First-principles data

HSE06+D3(BJ) gives L-cysteine form I (C3H7NO2S) a calculated bandgap energy of 6.17 eV. In experiments on C3H7NO2S (P212121), the optical gap is 4.62 eV (powder, UV transmission in KBr pellet).
evGW0@r2SCAN predicts that ScGe2SbTe5 (P3m1, no. 156) (external pressure of 1 GPa) (remark: doubtful) has a calculated bandgap energy of 0.54 eV.
DFT-HSE06 gives orthorhombic WO3 (Pbcn, no. 60) ((001) plane strained biaxially by -3%) a calculated bandgap energy of 2.80 eV. When unstrained WO3 (phase not stated) is measured, the band gap is 2.8 eV (orthorhombic).
DFT-HSE06 predicts that NiN4H6O4 (C2/m, no. 12) has a calculated bandgap energy of 3.62 eV.
DFT-HSE06 gives YMn3Ga9 intermetallic (C2/m, no. 12) ([001] axis strained uniaxially by +3%) a calculated bandgap energy of 0.00 eV.
DFT-r2SCAN predicts that Pb2Si7C (R3m, no. 160) (in the Sn2Si7C lattice) has a calculated bandgap energy of 0.00 eV.
DFT-r2SCAN gives Zr7PtSi8 (Cm) a calculated bandgap energy of 0.00 eV.
DFT-HSE06 predicts that LaCu2BiO2Te2 (Cmm2, no. 35) (Cmm2 configuration) has a calculated bandgap energy of 1.26 eV.
Hartree-Fock gives the barium lutetium palladium oxide BaLu2PdO5 (P4/mbm, no. 127) a calculated bandgap energy of 12.66 eV.
DFT-HSE06 predicts that MnW3Co8 intermetallic (P-4m2, no. 115) has a calculated bandgap energy of 0.00 eV.
optPBE-vdW predicts that Hf3NbN4 (Fmmm) has a calculated bandgap energy of 0.00 eV.
HLE17 gives PdCo3SiGe3 (Cm, no. 8) a calculated bandgap energy of 0.00 eV.
HSE06+D3(BJ) predicts that MnC2N2S2 (C2/m, no. 12) (uud spin arrangement) has a calculated bandgap energy of 3.57 eV. In experiments on MnC2N2S2 (C2/m), the band gap is 4.2 eV (powder, diffuse reflectance).
DFT-PBEsol gives Ba5AuZn4 intermetallic (P4/mmm, no. 123) ([100] axis strained uniaxially by +1.5%) a calculated bandgap energy of 0.00 eV.
SCAN0 gives the nickel chromium tin oxide NiCr2SnO6 (R3, no. 146) a calculated bandgap energy of 5.74 eV.
DFT (LDA) predicts that delta′-Ti2N (I41/amd) (+2.25% biaxial strain in the (110) plane) has a calculated bandgap energy of 0.00 eV.
HSE06@PBE gives 2H-LiTaS2 (P63/mmc, no. 194) a calculated bandgap energy of 1.09 eV.
PBEsol+DMFT predicts that Sc5FeAg4 (P4/mmm) has a calculated bandgap energy of 0.00 eV.
HSE06+D3 gives In6TeSe2S3 (P3m1, no. 156) a calculated bandgap energy of 0.75 eV.
DFT-PBEsol gives GaB3N2P2 (Pm, no. 6) a calculated bandgap energy of 0.00 eV.
WC predicts that CuGaSi2O6 (R3, no. 146) ((0001) plane strained biaxially by +2%) has a calculated bandgap energy of 0.21 eV.
TM gives Y4PtAl3 intermetallic (Pmm2, no. 25) ((010) plane strained biaxially by -1.5%) a calculated bandgap energy of 0.00 eV.
DFT-HSE06 gives CoSi2 (I4/mcm) a calculated bandgap energy of 0.00 eV.
r2SCAN+rVV10 predicts that C5FeSe5 (C2/c, no. 15) ((100) plane strained biaxially by +1%) has a calculated bandgap energy of 1.69 eV.
DFT (LDA) gives TaSn2 (P6222) a calculated bandgap energy of 0.00 eV.
HSE06+D3 predicts that Bi3SbS2Te4 (R3m) (-3.6% biaxial strain in the (0001) plane) has a calculated bandgap energy of 1.10 eV.
DFT-r2SCAN gives PbMgS2 (P3m1) (on the lattice of PbCdS2) a calculated bandgap energy of 1.55 eV.
DFT (LDA) predicts that GaVO4 (Pnc2) has a calculated bandgap energy of 1.96 eV.
MS1 gives UIrSn2 (Immm) a calculated bandgap energy of 0.00 eV.
B3LYP predicts that C2H7N3O2 (P-1, no. 2) ((010) plane strained biaxially by -2.4%) has a calculated bandgap energy of 5.39 eV.
DFT-HSE06 predicts that Pb3Ge3S2Se4 (P-3m1, no. 164) has a calculated bandgap energy of 0.46 eV.
WC predicts that Si3Sb4 (P-43m, no. 215) has a calculated bandgap energy of 0.00 eV.